Within r2SCAN meta-GGA, Mn₃Co₄Ge [P4/mmm, #123] is found to have a density of states within about 0.2 eV of the Fermi level of 0.621 states/eV per atom, a spin polarisation near the Fermi level of 57.13 % and a largest spin moment on one atom of 3.331 μB.

Within MS0, Ti₂Ru₂Co₂ZnAl [P4̄m2, #115] is found to have a density of states within about 0.2 eV of the Fermi level of 0.634 states/eV per atom.

Within DFT (PBEsol), LiNbRhAl [F4̄3m, #216] (remark: without LO-TO splitting) is found to have a top optical phonon of 456 cm-1.

Within TPSS, TiSnS₄ [P4̄m2, #115] (remark: doubtful: it includes the strain energy of another functional's geometry) is found to have an energy of formation of -0.8 eV/atom.

Within BEEF-vdW, Fe₂Ni₉Ge [P4/mmm, #123] is found to have a volume of 11 Å³/atom.

Cu₂CdSnSeTe₃ [Cm, #8] (-3% axial strain along [100] at fixed cross-section) was studied in DFT (PBEsol), where its density of states within about 0.2 eV of the Fermi level equals 0.050 states/eV per atom, its energy relative to the unstrained cell equals 7.071 meV/atom and its uniaxial stress, positive in tension equals -2.660 GPa.

Pd₂CuIn [P4/mmm, #123] (biaxially strained by +2% in the (110) plane, cell otherwise fixed) was studied in r2SCAN+SOC (remark: doubtful), where its mean Fermi velocity equals 5.870 10⁵ m/s.

Within MS0, rock salt ZrS is found to have a volume of 18 Å³/atom. As measured, ZrS (P4/nmm) has a volume of 19.88 Å³/atom (diffraction).